DFT results

Crystal & Symmetry & System & Theory & Remark & Result & measured \\
\hline
MgBeHg$_2$Te$_4$ & P3m1, No. 156 & - & r²SCAN0 & - & calculated minimum direct band gap 1.873 eV & - \\
Na$_4$HgP$_2$ & R$\bar{3}$m, No. 166 & - & LDA & - & hole conductivity effective mass (directional harmonic mean) 0.651 m_0 & - \\
Pb2FeTaO6 & P4/mmm & -2.4% biaxial strain in the (110) plane & PBEsol & not the ground state; doubtful & reflectance (589 nm) 21.08 %; 589 nm refractive index 2.563; k (589 nm) 0.544; 193 nm refractive index 2.088; k (193 nm) 1.919 & - \\
InAlPSb & P$\bar{4}$m2, No. 115 & - & PET-OMAD-S (machine-learned potential) & - & polycrystalline shear modulus in the Voigt-Reuss-Hill approximation 26.99 GPa; E$_{Hill}$ 70.02 GPa; elastic constant C$_{11}$ 101.7 GPa; elastic constant C$_{12}$ 25.42 GPa; elastic constant C$_{13}$ 44.91 GPa; elastic constant C$_{33}$ 83.48 GPa & - \\
TiRu$_4$In & F$\bar{4}$3m, No. 216 & - & PBEsol & - & Poisson's ratio ν$_H$ in the Hill approximation 0.381; longitudinal sound velocity v$_l$ (polycrystalline) 5.508 km s⁻¹; aggregate shear-wave velocity V$_S$ 2.415 km s⁻¹; elastic-constant Debye temperature T$_D$ 326.6 K & - \\
Ni$_3$Sb & P6$_3$/mmc, No. 194 & at p = 10 GPa & LAK & - & density of states within about 0.2 eV of the Fermi energy 0.686 states/eV per atom & - \\
PdAu6In2 & C2/m & - & SevenNet-l3i5 (machine-learned potential) & - & bulk modulus B 115 GPa & - \\
PbMn$_2$Cl$_6$ & P$\bar{3}$1m, No. 162 & uniaxial strain ∥ [0001]: -2% & PBEsol & - & cell volume per atom 24.5 Å³ per atom & - \\
HInO$_3$Se & #2 & - & SevenNet-0 (machine-learned potential) & - & ΔH$_f$ -0.76 eV atom⁻¹ & - \\
V$_2$FePt$_5$ & P$\bar{4}$m2, No. 115 & - & PBEsol+DMFT & - & largest paramagnetic-state d-shell local moment at long times 1.861 μB; largest instantaneous d-shell moment m$_{inst}$ 2.414 μB; quasiparticle mass renormalisation 2.204 & - \\
KZnN3O6 & R3 & on the lattice of KCdN3O6 & PBEsol & - & average nearest-neighbor distance ⟨d$_{NN}$⟩ 1.493 angstrom; ⟨d⟩ from the Zn site to its 9 NNs 2.513 angstrom & - \\
C10H6N2O4 & P-1 & at 3 GPa & PET-OMat-S+D3(BJ) (machine-learned potential) & without LO-TO splitting & ω$_{max}$(Γ) 3232 cm-1 & - \\
SrSnTi$_2$O$_6$ & R3, No. 146 & at the lattice parameters of SrSnHf$_2$O$_6$ & v2-sregTM & doubtful & conduction-band effective mass 3.84 m_0 & - \\
C4H2N2O4 & P21/c & at 6 GPa & r²SCAN+D3(BJ)-ATM & - & cell volume per atom 8.3 Å³ per atom & C4H2N2O4 (P21/c) at ambient pressure: volume = 10.12 Å³/atom (293 K, diffraction) \\
TlNO$_2$ (thallous nitrite) & P3$_1$21, No. 152 & +1.2% (0001) biaxial strain & r²SCAN & - & cell volume per atom 16.5 Å³ per atom & - \\
CrO$_3$ (chromic anhydride) & Pm$\bar{3}$m, No. 221 & - & r²SCAN-L & not the ground state & density of states within about 0.2 eV of the Fermi energy 0.974 states/eV per atom; avg. Fermi velocity v$_F$ 2.722 10⁵ m/s; spin polarization near E$_F$ 37.52 %; maximum spin magnetic moment on a single atom 2.939 μB & - \\
CAl$_4$I$_6$O & R3m, No. 160 & - & r²SCAN+D3(BJ) & - & hole conductivity effective mass (directional harmonic mean) 0.888 m_0 & - \\
PbMgS$_2$ & P3m1, No. 156 & - & r²SCAN & - & hole conductivity effective mass (directional harmonic mean) 0.661 m_0 & - \\
δ-tripotassium hexafluoroaluminate & - & input symmetry Immm & r²SCAN & - & cell volume per atom 15.6 Å³ per atom & - \\
Ba$_4$Pd & Pm$\bar{3}$m, No. 221 & at the lattice parameters of Ba$_4$Ni & HISS & - & calculated VBM–CBM gap 0.00 eV & - \\
CoPdNi$_2$Si$_4$ & Pm, No. 6 & +3% (001) biaxial strain & PBEsol & - & cell volume per atom 12.8 Å³ per atom & - \\
ordered Hf$_{0.5}$Zr$_{0.5}$N & P$\bar{6}$m2, No. 187 & - & MS-PBEl & - & ΔH$_f$ -1.66 eV atom⁻¹ & - \\
Zr$_2$TiWSi$_4$ & Pm, No. 6 & +1.5% (001) biaxial strain & rev-vdW-DF2 & - & density of states within about 0.2 eV of the Fermi energy 0.567 states/eV per atom & - \\
C$_{12}$H$_{10}$N$_2$Te$_2$ & P1, No. 1 & at p = 1.5 GPa & PET-OMAD-S+D3(BJ) (machine-learned potential) & - & cell volume per atom 10.0 Å³ per atom & - \\